First-principles data

## Cu5CdO6 in Cm
MACE-MPA-0 (machine-learned potential) results
isotropic shear modulus μ (Hill approximation): 22.26 GPa
Young's modulus E in the Hill approximation: 58.18 GPa
Poisson's ratio ν_H in the Hill approximation: 0.307
polycrystalline longitudinal elastic wave velocity v_l: 3.688 km/s
transverse acoustic velocity v_T in polycrystalline form: 1.947 km/s
Debye temperature Θ_D from the average sound velocity: 280.0 K

## YRe2SiC in Cmcm, uniaxial [100] strain of +1.5%
DFT (PBEsol) results
a-axis length: 3.973 Å
lattice parameter b: 10.75 Å
c lattice constant: 7.193 Å
calculated density: 10.84 g/cc
⟨d_NN⟩: 2.191 Å
shortest C–X distance (X in the first shell): 1.929 Å

## ScNbPTe2 in R3m
PET-OMat-S (machine-learned potential) results
remark: doubtful: it includes the strain energy of another functional's geometry
ΔE_f: -0.86 eV/atom

## rhombohedral potassium niobate
DFT (PBE) results
remark: without LO-TO splitting
top zone-centre optical mode: 586 1/cm
observed: highest zone-centre phonon = 600 cm⁻¹ (A1(TO) frequency)

## Ti3PtSi4 in Pm, +1.5% uniaxial deformation along [010], cell otherwise fixed
PET-OMat-S (machine-learned potential) results
E_strain: 2.414 meV/atom
σ (uniaxial, tension positive): 3.280 GPa

## sodium metasilicate (Na2SiO3) in Cmc2_1
DFT (PBEsol) results
total (electronic + ionic) dielectric constant: 5.5

## Y3GaN4 in Cmmm
DFT (PBEsol) results
Debye temperature Θ_D from the average sound velocity: 538.6 K

## ceria (CeO2) in Fm-3m, +1.5% biaxial strain in the (111) plane, other dimensions held
DFT (PBEsol) results
E_strain: 6.710 meV/atom
average in-plane stress (tensile positive): 5.843 GPa

## CuPt-ordered GaAlAs2, uniaxial [1-100] strain of -3%
DFT (PBE) results
calculated lowest direct band-gap energy E_dir: 0.626 eV

## CaF2-type platinum dialuminide
DFT-LDA results
D(E) averaged from about 0.2 eV below to about 0.2 eV above E_F: 0.397 states/eV per atom
Fermi velocity averaged over the Fermi surface: 9.938 10⁵ m/s

## Ti3WNi2Al6 in P2/m
DFT (PBEsol) results
ΔE_f: -0.40 eV/atom

## calcium oxide (CaO)
r2SCAN meta-GGA results
calculated lowest direct band-gap energy E_dir: 4.564 eV
observed: smallest direct gap = 6.88 eV (NaCl type, single crystal, 2 K, direct gap at X point)